DFT results

Crystal	Space group	Functional	Mean atomic volume [Å3/atom]	measured
Y3Os8B6	Fmmm	r2SCAN+rVV10	13	-
YAlCl	P-3m1	r2SCAN+rVV10	25	-
zincblende gallium bismide	-	DFT (r2SCAN)	32	-
behierite (tantalum orthoborate)	-	DFT (r2SCAN)	9	volume 8.82 Å³/atom (diffraction)
Y2Ir2Cd	Immm	DFT (r2SCAN)	21	-
BaRhIn2	Cmcm	r2SCAN+rVV10	26	-